Computed values

According to WC, molybdenum diboride [No. 59] has a density of electronic states g(E) within roughly 0.2 eV on either side of the Fermi level of 0.199 states/eV per atom.

At the SevenNet-0 (machine-learned potential) level, AlNi2V [No. 225] shows a lowest zone-center optical phonon frequency (negative if imaginary) of 61.74 cm⁻¹.

At the PET-OMat-S (machine-learned potential) level, Al6ZrY [No. 187] shows a bulk modulus B_0 of 83 GPa.

According to HISS, KClF6 [No. 148] has a theoretical band gap of 4.91 eV.

According to PET-MAD-S 1.6 (machine-learned potential), HgMgS2 [No. 12] has a V/N of 22.7 Å3/atom.

At the DFT (PBEsol) level, Ta4Zr4SiGe3 [No. 107] shows a V/N of 18.1 Å3/atom.

At the SevenNet-l3i5 (machine-learned potential) level, CoTaGe [No. 129] (remark: without LO-TO splitting) shows a highest phonon wavenumber at q = 0 (without LO–TO splitting) of 286 cm⁻¹.

At the r²SCAN+D4 level, Rh2O3(II)-type indium oxide (+0.75% uniaxial strain along [010]) shows a V/N of 12.3 Å3/atom. Experiment gives unstrained In2O3 (R-3c) a volume of 12.61 Å³/atom (diffraction).

At the hybrid DFT (HSE06) level, CaFeOS [P21] shows a V/N of 17.9 Å3/atom. When CaFeOS (P63mc) is measured, the volume is 17.29 Å³/atom (293 K, diffraction).

According to PBEsol+D3, TlO [No. 139] has a V/N of 19.6 Å3/atom.

According to hybrid DFT (HSE06), Hg3CdTe4 [No. 38] has a ΔE_mix vs. P42/mnm CdTe and P42/mnm HgTe of 0.952 meV atom⁻¹.

At the hybrid DFT (HSE06) level, GaInPSb [No. 31] (on the lattice of InGaAsSb) shows a density of electronic states g(E) within roughly 0.2 eV on either side of the Fermi level of 0.014 states/eV per atom.

According to DFT (r2SCAN), Al2TaTi3C2 [No. 156] has a theoretical band gap of 0.00 eV.

At the vdW-DF3-opt1 level, TiTaPtAl3 [Amm2] shows a formation energy from the elements of -0.55 eV per atom.

According to HISS, SrMgS2O8 [R-3] (+3% biaxial strain in the (0001) plane, other dimensions held) (remark: without LO-TO splitting) has a highest phonon wavenumber at q = 0 (without LO–TO splitting) of 1235 cm⁻¹.

At the r²SCAN+rVV10 level, V2O2IBr3 [No. 1] shows a formation energy from the elements of -1.73 eV per atom.

According to HSEsol+SOC, RuNbTa2 [No. 123] (remark: without LO-TO splitting) has a highest phonon wavenumber at q = 0 (without LO–TO splitting) of 264 cm⁻¹.

At the DFT (LDA) level, ilmenite-type calcium metaplumbate shows a V/N of 14.1 Å3/atom.

According to hybrid DFT (HSE06), ScZnCuSe3 [No. 8] (on the lattice of CuZnGaSe3) has a theoretical minimum direct energy gap of 2.251 eV.

According to rVV10, sulfur [No. 67] (at 2 GPa) has a V/N of 22.3 Å3/atom. Experimentally, S (Fddd) at ambient pressure has a volume of 26.15 Å³/atom (293 K, diffraction).

According to PET-OMat-S (machine-learned potential), Cu2AgTa [No. 123] has a VRH shear modulus G of 42.21 GPa, a polycrystalline Young's modulus (Hill) of 114.9 GPa, a C11 of 203.3 GPa, a C12 of 93.63 GPa, a C13 of 120.8 GPa and a C33 of 168.5 GPa.

According to DFT (PBEsol), B4P2AsSb [No. 38] has a directional harmonic mean hole mass ⟨1/m_h*⟩⁻¹ of 0.254 m₀, a VRH shear modulus G of 125.2 GPa, a polycrystalline Young's modulus (Hill) of 290.0 GPa, a ν (Hill average) of 0.158 and an empirical Vickers hardness estimate of 18.91 GPa.

At the r²SCAN+rVV10 level, PbSrO2 [No. 26] shows a volumetric mass density of 7.785 g/cm3, an average nearest-neighbor distance of 2.378 Å, a lattice parameter a of 5.039 Å, a unit cell dimension b of 5.348 Å, a unit-cell edge length c of 5.174 Å and a mean bond length at the Pb site for 4-fold coordination of 2.384 Å.

At the EV93 level, MoZnCdMgO6 [No. 146] shows an average high-frequency dielectric constant of 5.380, a static refractive index n(0) averaged over directions of 2.319 and a refractive index difference n_e − n_o of -0.044.